First-principles data

According to PET-OMat-S (machine-learned potential), Ni3Hf2 (Cmce) has an average volume per atom of 15 Å³/atom.
At the r2SCAN level, Sn3AgPd5 (P6_3/mcm) shows an average volume per atom of 17 Å³/atom.
According to r2SCAN, CdCu2SiS4 (I-42m) has an average volume per atom of 19 Å³/atom. In the lab, CdCu2SiS4 (Pmn21) shows a volume of 19.24 Å³/atom (diffraction).
According to SevenNet-0 (machine-learned potential), Al2Mo2Ti (P4/mbm) (remark: doubtful: it relaxed to a cell whose proportions differ from the given one's by over 8%) has an average volume per atom of 16 Å³/atom.